Simulation summary

When NaSbSe2 (space group P21/c) is calculated with DD-r2SCANH with spin-orbit coupling, the excess of the least direct gap over the band gap by DD-r2SCANH is 0.21 eV.

We ran r2SCAN+U on monoclinic AgFe2Cl8 (silver iron chloride) (space group C2/m, monoclinic) and found that its largest atomic moment is 4.06 μB, its magnetisation is 0.00 T and its lead of parallel spins over the best other order is -3 meV per magnetic atom.

When PtO(OH) (space group Pmn21) is calculated with HSE, the calculated band gap is 1.7 eV.

When tetragonal Rb2AgCuF6 (rubidium silver copper fluoride) (space group P4/mmm, tetragonal) is calculated with r²SCAN, the calculated band gap is 0.0 eV.

When Sb4Te3Se3 (space group R3m) is calculated with r2SCAN+rVV10, the net magnetic moment is 0.0 μB/atom.

When triclinic BaPd(IO3)4 (space group P1, triclinic) is calculated with GGA-PBE, the volume is 18 Å³/atom. In the lab, it shows a volume of 16.60 Å³/atom (293 K, diffraction).

When tetragonal CoGa2Te4 (cobalt gallium telluride) (space group I-4, tetragonal) is calculated with r²SCAN, the formation energy is -0.3 eV/atom.

When rhombohedral CrSn2TaO6 (chromium tin tantalum oxide) (space group R3, rhombohedral) is calculated with r2SCAN+rVV10, the volume is 16 Å³/atom.

When monoclinic Pt7Ga3 intermetallic (space group C2/m, monoclinic) is calculated with GGA-PBE, the formation energy is -0.5 eV/atom.

When orthorhombic CeLuO3 (cerium lutetium oxide) (space group Pnma, orthorhombic) is calculated with r²SCAN, the calculated least direct gap is 0.94 eV.

We ran GGA-PBE on KBaSb (space group P63/mmc) and found that its net magnetic moment is 0.0 μB/atom.

When tetragonal KNiFeF6 (potassium nickel iron fluoride) (space group P42/mmc, tetragonal) is calculated with r²SCAN, the volume is 14 Å³/atom.

We ran GGA-PBE on BaSrHf2O6 (space group I-42m) and found that its formation energy is -3.3 eV/atom.

We ran r2SCAN+rVV10 on VI2Br (space group C2/m) and found that its exfoliation energy is 13.0 meV/Å², its depth of a free layer's highest filled level below the vacuum's is 6.06 eV, its net moment of a free layer is 10.0 μB per nm², its calculated excess of a free layer's least direct gap over its band gap is 0.05 eV and its calculated excess of a free layer's band gap over the crystal's is 0.24 eV.

When rhombohedral Cs2Sn2Se2S3 (space group R3, rhombohedral) is calculated with r2SCAN+rVV10, the density is 3.98 g/cm³ and the cohesive energy is 3.45 eV/atom.

When cubic Ba2HoAuO6 (barium holmium gold oxide) (space group Fm-3m, cubic) is calculated with GGA-PBE, the formation energy is -2.1 eV/atom.